{"compound": "IrRh2Co2Pt3 intermetallic", "space_group": "Fmmm", "system": "on the lattice of IrRh2Co2Ni3", "method": "PBEsol", "density of states within about 0.2 eV of the Fermi level [states/eV per atom]": 1.144, "spin polarisation near the Fermi level [%]": -6.83, "largest spin moment on one atom [μB]": 1.367}
{"compound": "SnCdZn2O4 (tin cadmium zinc oxide)", "space_group": "P3m1", "method": "LDA", "density of states within about 0.2 eV of the Fermi level [states/eV per atom]": 0.106}
{"compound": "Pb3Hg2S3Te2", "space_group": "I-4m2", "system": "on the lattice of Cd3Hg2S3Te2", "method": "HSE06", "computed band gap [eV]": 0.83}
{"compound": "potassium hexafluorogallate (K3GaF6)", "space_group": "I4/m", "system": "on the lattice of K3AlF6", "method": "HSE06", "computed band gap [eV]": 8.50}
{"compound": "KScSe2 (potassium scandium selenide)", "space_group": "P3m1", "method": "PBEsol", "remark": "doubtful", "hole mass (harmonic mean over directions) [m_e]": 0.431}
{"compound": "Bi2TeO6", "space_group": "Aea2", "system": "+1.5% biaxial strain in the (001) plane, other dimensions held", "method": "r2SCAN", "computed band gap [eV]": 1.83}
{"compound": "Zr6AlCrO2 (zirconium aluminum chromium oxide)", "space_group": "Amm2", "system": "at 8 GPa", "method": "WC", "density of states within about 0.2 eV of the Fermi level [states/eV per atom]": 0.693}
{"compound": "CaPb2Te3", "space_group": "P-3m1", "method": "GLLB-SC", "hole mass (harmonic mean over directions) [m_e]": 0.249}
{"compound": "Au2HgSiS2Se2", "space_group": "Fmm2", "method": "LDA", "volume [Å³/atom]": 22.5}
{"compound": "GaIn2PAs2", "space_group": "Imm2", "method": "MACE-MPA-0 (machine-learned potential)", "energy of formation [eV/atom]": -0.27}
{"compound": "Zn3Be2S3Te2", "space_group": "R3m", "system": "+3.6% shear strain between [0001] and [1-100]", "method": "r2SCAN", "hole mass (harmonic mean over directions) [m_e]": 0.320, "energy relative to the unstrained cell [meV/atom]": 2.473, "shear stress [GPa]": 1.052}
{"compound": "double perovskite strontium aluminum niobate", "system": "+2.25% biaxial strain in the (111) plane, other dimensions held", "method": "HISS", "computed band gap [eV]": 5.24}
{"compound": "TaNbWS6 (tantalum niobium tungsten sulfide)", "space_group": "Cm", "method": "rev-vdW-DF2", "energy of formation [eV/atom]": -1.04}
{"compound": "Au2Sn3Pb intermetallic", "space_group": "P-4m2", "method": "LDA", "remark": "doubtful: the k-mesh, or the interpolation on it, may be too coarse", "density of states within about 0.4 eV of the Fermi level [states/eV per atom]": 0.577}
{"compound": "Sc4GeSe3", "space_group": "Cmmm", "method": "PBEsol", "elastic Debye temperature [K]": 391.5}
{"compound": "rhombohedral graphite (carbon)", "system": "+1.2% uniaxial strain along [1-100]", "method": "rev-vdW-DF2", "volume [Å³/atom]": 8.8, "observed": "unstrained C (R-3m): volume = 8.74 Å³/atom (diffraction)"}
{"compound": "KFeO3 (potassium iron oxide)", "space_group": "Pm-3m", "system": "on the lattice of KOsO3", "method": "PBEsol", "net moment [μB/atom]": 0.85}
{"compound": "LaAu", "space_group": "Pnma", "method": "r2SCAN", "density of states within about 0.2 eV of the Fermi level [states/eV per atom]": 0.783, "shear modulus (Hill average) [GPa]": 18.23, "Young's modulus (Hill average) [GPa]": 50.44, "Poisson's ratio (Hill average)": 0.383, "longitudinal speed of sound in a polycrystal [km/s]": 3.084, "transverse speed of sound in a polycrystal [km/s]": 1.342}
{"compound": "MgLa3O", "space_group": "Pmmm", "method": "PBEsol", "elastic Debye temperature [K]": 233.6}
{"compound": "Li2MgI4", "space_group": "P-1", "method": "HSE06", "energy relative to the Cmmm order [meV/atom]": 29.98}
{"compound": "BaScAgSe3 (barium scandium silver selenide)", "space_group": "P21/m", "system": "+0.8% biaxial strain in the (001) plane", "method": "r2SCAN", "longest distance from Ba to its first shell of neighbours [Å]": 3.421, "strain normal to the (001) plane [%]": -0.628}
{"compound": "NiSr3N2O", "space_group": "P4/mmm", "system": "+1.5% biaxial strain in the (001) plane", "method": "r2SCAN", "hole mass (harmonic mean over directions) [m_e]": 0.976, "largest spin moment on one atom [μB]": 1.070, "energy relative to the unstrained cell [meV/atom]": 3.778, "mean in-plane stress, positive in tension [GPa]": 2.333}
{"compound": "UPdZn intermetallic", "space_group": "P-62m", "method": "SevenNet-0 (machine-learned potential)", "remark": "not the ground state", "energy of formation [eV/atom]": -0.25}
{"compound": "TaNb6MoC4", "space_group": "P3m1", "method": "r2SCAN+SOC", "density of states within about 0.4 eV of the Fermi level [states/eV per atom]": 0.388}
{"compound": "Ti4C5 (titanium carbide)", "space_group": "I4/m", "method": "N12", "density of states within about 0.2 eV of the Fermi level [states/eV per atom]": 0.371}
{"compound": "Sr3MoO6 (strontium molybdenum oxide)", "space_group": "P21/c", "method": "HSE06", "computed band gap [eV]": 3.69}
{"compound": "Pb4Cd2Te5Se", "space_group": "C2/m", "system": "-1% biaxial strain in the (001) plane", "method": "PBE0", "volume [Å³/atom]": 31.3}
{"compound": "Y2Co5P2", "space_group": "P4/mmm", "system": "+3% biaxial strain in the (001) plane", "method": "SevenNet-0 (machine-learned potential)", "volume [Å³/atom]": 14.5}
{"compound": "SbPbF7", "space_group": "P-1", "system": "at 2 GPa", "method": "r2SCAN+rVV10", "volume [Å³/atom]": 12.9}
{"compound": "ZrTaNb6 intermetallic", "space_group": "Amm2", "system": "+1.2% shear strain between [001] and [010]", "method": "HSE06", "computed band gap [eV]": 0.00}
{"compound": "Ba2Sc2O5 (barium scandium oxide)", "space_group": "P4/mmm", "method": "PBEsol", "bulk modulus [GPa]": 117}
{"compound": "RuCuAl3 intermetallic", "space_group": "I4mm", "system": "+4.5% shear strain between [110] and [001]", "method": "PBEsol", "reflectance at 589 nm [%]": 49.17, "refractive index at 589 nm": 3.210, "extinction coefficient at 589 nm": 2.745, "refractive index at 193 nm": 1.410, "extinction coefficient at 193 nm": 2.542}